Calculated properties

compound	space group	system	method	remark	result	measured
Y3AgCu2	P4/mmm	-	MACE-MPA-0 (machine-learned potential)	-	elastic constant C44 36.85 GPa; Poisson's ratio (Hill average) 0.291; longitudinal speed of sound in a polycrystal 4.245 km/s; transverse speed of sound in a polycrystal 2.306 km/s; elastic Debye temperature 271.9 K	-
Ni2ZrSi2	I4/mmm	Ru substituting for Si (Ru_Si), 1 out of 10	r2SCAN+rVV10+SOC	-	density of states within about 0.4 eV of the Fermi level 0.578 states/eV per atom	-
Ti3NbS8	P-3m1	-	r2SCAN+D3(BJ)	-	density 3.586 g/cm³; mean distance to the nearest neighbour 2.423 Å; lattice constant a 6.781 Å; lattice constant c 5.733 Å; mean distance from Ti to its 6 nearest neighbours 2.422 Å; mean distance from Nb to its 6 nearest neighbours 2.452 Å	-
ordered Sn0.3Ge0.3Si0.4	Cm	As substituting for Ge (As_Ge) (next to 1 Ge, 1 Si and 2 Sn), 1 out of 9	GGA-PBEsol	-	substitution energy 0.38 eV	-
ZnRh3Nb2(1 1 0) slab	P4/mmm	8.1-Å-thick slab	r2SCAN+SOC	doubtful: it includes the strain energy of another functional's geometry	surface energy 2.30 J/m²	-
hP16-WB3	-	neutral W self-interstitial (W_i), 48-atom supercell	GGA-PBEsol	-	density of states within about 0.4 eV of the Fermi level 0.231 states/eV per atom	-
Sc4CNO2	I4/mmm	neutral O vacancy defect (Vac_O), 40-atom cell, chemical potentials of the pure elements	GGA-PBEsol	-	defect formation energy 6.70 eV	-
BiSb3Te6	Pm	ultrathin sheet, layer number N = 1	r2SCAN+D3(BJ)	-	mean distance to the nearest neighbour 3.015 Å; height between the outermost atoms 7.449 Å; lattice constant a 4.285 Å; lattice constant b 7.440 Å	-
Ni5Pt3GeSi3	Pm	neutral Pt vacancy defect (Vac_Pt) (10-fold site), 24-atom cell, chemical potentials of the pure elements	TM	doubtful: it includes the strain energy of another functional's geometry	defect formation energy 1.58 eV	-
Zn3Cu2Nb(1 1 0) slab	P4/mmm	8.0-Å-thick slab	r2SCAN meta-GGA	-	density of states within about 0.2 eV of the Fermi level 0.428 states/eV per atom	-
Ga2SSe2	Cm	-	HSEsol	-	calculated band gap 2.29 eV	-
Sn4Ir(0 1 0) slab	Ccce	5.7-Å-thick slab	GGA-PBEsol	-	calculated band gap 0.00 eV	bulk Sn4Ir (I41/acd): band gap = 0 eV (a metal, no gap)
BiAgRb2Cl6(1 0 0) slab	I4/m	7.3-Å-thick slab	GGA-PBEsol	-	ionization potential 6.27 eV	-
AlPtFeHf(1 1 0) slab	F-43m	4.4-Å-thick slab	GGA-PBEsol	-	work function 4.16 eV	-
Pb2RbBr5	I4/mcm	neutral F interstitial defect (F_i), 32-atom supercell	r2SCAN meta-GGA	-	largest shift of a host atom 0.874 Å	-
Fe3B2(1 0 1) slab	P4/mbm	6.3-Å-thick slab	GGA-PBEsol	-	surface energy 3.23 J/m²	-